ordered Mg$_{0.5}$Zn$_{0.5}$O [Cmmm, #65] was studied in PET-OMAD-S (machine-learned potential), where its volume equals 12.4 Å^3/atom.

Within PBE, Al$_{6}$As$_{5}$Sb [P3m1, #156] (+0.5% (0001) biaxial strain) is found to have a strain perpendicular to the (0001) plane of -0.245 %.

Within r2SCAN, dicesium selenide (Cs$_{2}$Se) [Fdd2, #43] is found to have a volume of 48.3 Å^3/atom.

Cs6ZnSnSe6 [Cm] (on the lattice of Cs6ZnSnS6) was studied in PBE0@PBE, where its calculated VBM–CBM gap equals 3.35 eV.

Within PBEsol, ordered Sn$_{0.25}$Si$_{0.75}$O$_{2}$ [P2/m, #10] (uniaxial strain ∥ [001]: -1.5%) is found to have a calculated VBM–CBM gap of 3.07 eV.

lithium metatantalate (LiTaO$_{3}$) [Pnma, #62] was studied in r²SCAN+rVV10, where its calculated VBM–CBM gap equals 2.90 eV. Measurements on LiTaO3 (R3c) find a band gap of 4.5 eV (UV absorption edge).

NaLiTa$_{2}$O$_{6}$ [Cmmm, #65] was studied in SevenNet-0 (machine-learned potential), where its ΔE$_{f}$ equals -2.67 eV/atom.

CaFeOS [Cmc2$_{1}$, #36] was studied in PBE, where its maximum distance from S to its first-shell neighbors equals 2.341 Å.

A two-dimensional (2D) nanosheet of MoSeTe (+1.2% in-plane biaxial strain) was studied in Stillinger-Weber (force field), where its strain energy E$_{s}$ equals 3.484 meV per atom and its average in-plane stress (tensile positive) equals 1.330 N/m.

Within AM05, BaGeCO [P3m1] (on the lattice of PbGeCO) is found to have a N(E) within ~0.2 eV of E$_{F}$ of 1.015 states/eV per atom and a mean Fermi velocity ⟨v$_{F}$⟩ of 2.187 10⁵ m/s.

rhodochrosite (manganous carbonate) (-1% (10$\bar{1}$0) biaxial strain) was studied in r2SCAN, where its calculated smallest valence-to-conduction band gap at the same k-point equals 3.346 eV.

Within PBEsol, Sn$_{2}$Sb$_{2}$SeTe$_{4}$ [Cm, #8] is found to have a ΔE$_{f}$ of -0.18 eV/atom.